Simulation summary

PBE predicts that α-Ga₂O₃ (at p = 1.5 GPa) has a volume of 10.0 Å³ per atom. In experiments on Ga2O3 (C2/m) at ambient pressure, the volume is 10.44 Å³/atom (273 K, diffraction).

BLYP predicts that In₇AlAs₆Sb₂ (Pm) has a volume of 32.5 Å³ per atom.

WC predicts that the Pt-Re-Ga compound Pt₂ReGa (Fm3̄m) has a volume of 15.1 Å³ per atom.

vdW-DF gives chalcopyrite MgSnAs₂ (I4̄2d) a volume of 30.3 Å³ per atom.